We ran r2SCAN+rVV10 on Br<sub>6</sub>PbU (C2/c) and found that its energy above hull (E<sub>hull</sub>) is 20 meV/atom, its atomisation energy per atom is 3.63 eV atom⁻¹, its crystal density is 5.21 g cm⁻³ and its formation energy E<sub>f</sub> calculated with spin–orbit coupling (SOC) is -1.349 eV atom⁻¹.
We ran r2SCAN+rVV10 on Ge<sub>2</sub>SeTe (Pm) and found that its C<sub>46</sub> is 7.7 GPa.
We ran DFT-r2SCAN on Al<sub>2</sub>H<sub>8</sub>KNa (R-3m) and found that its electric field gradient V<sub>zz</sub> at K is -0.77 ×10²¹ V/m², its η of the EFG at K is 0.00, its magnitude of the K quadrupole coupling constant is 1.13 MHz, its frequency of the uppermost K NQR line is 0.563 MHz, its electric field gradient V<sub>zz</sub> at Na is -0.62 ×10²¹ V/m² and its η of the EFG at Na is 0.00.
When IrPd<sub>5</sub>Ti<sub>2</sub> (Pbam) is calculated with DFT-r2SCAN, the electric field gradient V<sub>zz</sub> at Ti is 0.70 ×10²¹ V/m², the η of the EFG at Ti is 0.73, the magnitude of the Ti quadrupole coupling constant is 4.19 MHz and the frequency of the uppermost Ti NQR line is 0.848 MHz.
When TiSe2 (Fd-3m) is calculated with DFT-r2SCAN, the K/μ is 1.71, the longitudinal sound velocity is 4.05 km/s, the v<sub>t</sub> is 2.32 km/s, the mean sound velocity v<sub>m</sub> is 2.58 km/s, the Debye temperature is 272 K and the glass limit of κ<sub>lat</sub> is 0.61 W/mK. As measured, TiSe2 (hexagonal layered, charge density wave state, P-3m1) has a Debye temperature of 244 K (ceramic, calorimetric, low-temperature heat capacity fit).
When Ca<sub>2</sub>F<sub>6</sub>Zn (P2<sub>1</sub>/c) is calculated with DFT-r2SCAN, the formation energy per atom is -3.62 eV atom⁻¹.
We ran DFT-r2SCAN on CN<sub>3</sub>O<sub>2</sub>Ti<sub>6</sub> (C2/m) (remark: metallic, and in good metals electrons carry most of the heat) and found that its K/μ is 1.62, its longitudinal sound velocity is 9.44 km/s, its v<sub>t</sub> is 5.50 km/s, its mean sound velocity v<sub>m</sub> is 6.10 km/s, its Debye temperature is 851 K and its glass limit of κ<sub>lat</sub> is 2.5 W/mK.
When MnNi<sub>4</sub> (I4/m) is calculated with DFT-r2SCAN, the color coordinate L* is 84, the a* value is 0.00, the b* value is 4 and the metric chroma C*<sub>ab</sub> is 4.
We ran r2SCAN+U on K<sub>2</sub>FeCl<sub>5</sub>·H<sub>2</sub>O (Pnma) and found that its formation energy per atom is -1.54 eV atom⁻¹.
When RhSnSr (C2/m) is calculated with DFT-r2SCAN, the Im ε<sub>inter</sub> at ħω = 3 eV is 7.2 and the Im ε<sub>inter</sub> at ħω = 5 eV is 6.0.
We ran DFT-r2SCAN on Ba<sub>8</sub>In<sub>2</sub>Rh (C2/m) and found that its formation energy per atom is -0.28 eV atom⁻¹.
When Ba2AgGe3 (Fddd) is calculated with DFT-r2SCAN, the formation energy per atom is -0.62 eV atom⁻¹.
When AlZn (Cm) is calculated with DFT-r2SCAN, the C<sub>11</sub> is 162 GPa, the C<sub>12</sub> is 51.3 GPa, the C<sub>13</sub> is 53.2 GPa, the C<sub>22</sub> is 130 GPa, the C<sub>23</sub> is 84.1 GPa and the C<sub>33</sub> is 136 GPa.
When Sc2Mg3Ni2 (Cmmm) is calculated with DFT-r2SCAN, the free-carrier plasma energy without interband screening is 4.51 eV, the lowest principal unscreened plasma frequency is 3.87 eV, the lowest plasmon energy is 12.10 eV, the −ε<sub>1</sub>/ε<sub>2</sub> at 633 nm is 0.36, the solar absorptance of an opaque sample is 33 % and the daylight transmittance of a 10 nm film is 22 %.
We ran DFT-r2SCAN on AlHfRu<sub>2</sub> (P4/mmm) and found that its reflectance dip wavelength is 660 nm and its dip reflectivity R<sub>dip</sub> is 35 %.
We ran DFT-HSE06 on CeMnO<sub>8</sub>P<sub>2</sub> (P-3m1) and found that its largest sphere-integrated Mn moment magnitude is 4.25 Bohr magnetons.
We ran r2SCAN+U on CsFeO2 (Pbca) and found that its mean Bader basin volume V<sub>Bader</sub> of Cs is 31.3 Å³, its mean Bader basin volume V<sub>Bader</sub> of Fe is 9.5 Å³ and its mean Bader basin volume V<sub>Bader</sub> of O is 16.6 Å³.
We ran r2SCAN+rVV10 on CsFSTl<sub>2</sub> (P2<sub>1</sub>/m) and found that its electron effective mass is 0.38 mₑ.
We ran DFT-r2SCAN on CaLa<sub>2</sub>Ru (C2/m) and found that its mean ε2 over 800–2500 nm (interband only, no Drude term) is 37.
When NaNp<sub>2</sub>Rb<sub>3</sub>Se<sub>6</sub> (C2/m) is calculated with r2SCAN+rVV10, the hole effective mass at 2 degrees from the crystallographic a direction is 3.9 mₑ, the b-axis hole mass m<sub>h</sub>,b is 4.1 mₑ and the effective mass of holes at 2° to the ab-plane normal is 16 mₑ.
When Sr3PdSn3Bi2 (P-62m) is calculated with DFT-HSE06, the calculated E<sub>gap</sub> is 0.00 eV.
We ran DFT-r2SCAN on the 119Sn Mössbauer spectrum of YCuSnS3 (Cmcm) and found that its δ<sub>IS</sub> (Sn, rel. to CaSnO<sub>3</sub> or SnO<sub>2</sub>) is 4.08 mm/s, its QS(Sn) is 0.37 mm/s, its electric field gradient V<sub>zz</sub> at Sn is -4.07 ×10²¹ V/m² and its η of the EFG at Sn is 0.75.
We ran r2SCAN+rVV10 shifted to the HSE06 gap on Al<sub>2</sub>SSe<sub>2</sub> (C2/m) and found that its direct-transition absorption onset at α = 1 × 10⁴ cm⁻¹ is 3.27 eV, its calculated absorption threshold measured from the band-gap energy is 0.44 eV, its direct-transition absorption onset at α = 10 × 10⁴ cm⁻¹ is 4.20 eV, its coefficient of direct absorption for 589 nm light is 0.00 per μm and its photovoltaic efficiency limit of a 0.5 μm film from direct optical transitions is 2.2 %.
We ran DFT-r2SCAN on La6RuRh2Ir (R3) and found that its worst-axis resistivity scaling figure of merit ρ<sub>0</sub> × λ is 32.3 ×10⁻¹⁶ Ω m².
We ran r2SCAN+U on Br<sub>6</sub>K<sub>2</sub>RbU (R3) and found that its atomic volume is 41.5 A^3/atom.
When Ga<sub>9</sub>Pd<sub>4</sub>Sc<sub>11</sub> (Cmmm) is calculated with DFT-r2SCAN, the formation energy per atom is -0.77 eV atom⁻¹.
We ran DFT-r2SCAN on CuO<sub>8</sub>W<sub>2</sub>Y (P2/c) and found that its K/μ is 2.74, its longitudinal sound velocity is 4.54 km/s, its v<sub>t</sub> is 2.25 km/s, its mean sound velocity v<sub>m</sub> is 2.53 km/s, its Debye temperature is 327 K and its glass limit of κ<sub>lat</sub> is 0.95 W/mK.
We ran r2SCAN+rVV10 on CsPd<sub>2</sub>S<sub>3</sub> (R-3m) and found that its electron effective mass is 0.51 mₑ.
When Cr<sub>3</sub>NiRh<sub>4</sub> (I4/mmm) is calculated with DFT-r2SCAN, the mean Bader effective charge Q<sub>B</sub> of Cr is 0.86 e, the mean Bader effective charge Q<sub>B</sub> of Ni is 0.00 e and the mean Bader effective charge Q<sub>B</sub> of Rh is -0.65 e.
We ran DFT-r2SCAN on orthorhombic Mn5SiC (Cmcm, #63) and found that its reflectance at 450 nm is 49 %, its reflectance at 550 nm is 51 %, its reflectance at 633 nm is 53 % and its reflectance at 650 nm is 52 %.
We ran DFT-r2SCAN on O<sub>7</sub>SrTi<sub>2</sub>Zn<sub>2</sub> (Imm2) and found that its m<sub>e</sub>* along a is 1.4 mₑ, its effective electron mass in the b direction is 12 mₑ and its electron effective mass along [001] is 35 mₑ.
When O<sub>6</sub>Pb<sub>2</sub>SbTm (C2/c) is calculated with DFT-HSE06 (remark: 4f levels left out), the calculated minimum direct band gap is 3.93 eV.